Simulation summary

monoclinic Rb2HfCl2I4 in C2/m, #12
functional: r2SCAN+SOC
volume per atom: 38.6 Å^3/atom

NaCl-type ScS
functional: HSEsol
volume per atom: 17.0 Å^3/atom
measured: volume = 17.23 Å³/atom (diffraction)

4H-ZnS in P63mc, -1% uniaxial strain along [11-20]
functional: PET-MAD-S 1.6 (machine-learned potential)
volume per atom: 19.5 Å^3/atom
measured: unstrained ZnS (4-layer polytype, P63mc): volume = 19.81 Å³/atom (diffraction)

cubic Pb6SiO8 in F-43m, #216
functional: MS-B86bl
volume per atom: 20.8 Å^3/atom